First-principles data

When Al3PAsSb (Cm) is calculated with PBEsol (remark: doubtful), the low-frequency dielectric constant is 12.1.
We ran PBE+D3(BJ) on monoclinic ordered MoSe1.25Te0.75 (Pm) (remark: doubtful) and found that its low-frequency dielectric constant is 16.6.
When unstrained SrF2 (Fm-3m) is measured, the static permittivity is 6.5 (300 K, 500 Hz to 100 GHz). When cubic SrF2 (Fm-3m) (+1% biaxial strain in the (110) plane, other dimensions held) is calculated with PBE, the low-frequency dielectric constant is 8.3.
We ran PBEsol on rhombohedral lithium hexafluoroarsenate (LiAsF6) (R-3) (-2% uniaxial strain along [11-20]) and found that its low-frequency dielectric constant is 5.6.
When GaAlN2 (P3m1) is calculated with PBEsol, the low-frequency dielectric constant is 9.4.
As measured, unstrained SnS2 (P-3m1) has a static permittivity of 6.2 (along c). When 2H-SnS2 (P-3m1) (-3.6% biaxial strain in the (0001) plane, other dimensions held) is calculated with PBE+D3(BJ), the low-frequency dielectric constant is 14.7.
We ran PBE+D3(BJ) on monoclinic WMo3S5Se3 (Pm) (+2% uniaxial strain along [010]) and found that its low-frequency dielectric constant is 13.4.
Measurements on ZrO2 (phase not stated) find a static permittivity of 25 (approximate value). We ran PBE on rutile-type zirconia and found that its low-frequency dielectric constant is 41.1.
When orthorhombic calcium iodide (CaI2) (Pnnm) (-0.8% uniaxial strain along [010]) is calculated with r2SCAN, the low-frequency dielectric constant is 7.2.
When Ge2SnTiO6 (R3m) is calculated with PBE, the low-frequency dielectric constant is 31.8.
We ran PBE on antifluorite dicalcium germanide (remark: doubtful) and found that its low-frequency dielectric constant is 19.6.
When La2LuAlO6 (R-3) is calculated with LDA, the low-frequency dielectric constant is 31.5.
When MgCd3Zn2S6 (P3m1) is calculated with PBEsol, the low-frequency dielectric constant is 9.1.
When tetragonal sodium antimonite (NaSbO2) (P4mm) (+1% biaxial strain in the (110) plane) is calculated with PBEsol (remark: doubtful), the low-frequency dielectric constant is 19.3.
We ran PBEsol on trigonal yttrium scandium indium nitride (YScInN3) (P3m1) (-1% uniaxial strain along [0001]) and found that its low-frequency dielectric constant is 44.0.
Experimentally, unstrained Nb2O5 (amorphous) has a static permittivity of 40. We ran PBEsol on orthorhombic niobium pentoxide (Nb2O5) (Pbam) (+0.5% uniaxial strain along [010]) and found that its low-frequency dielectric constant is 19.2.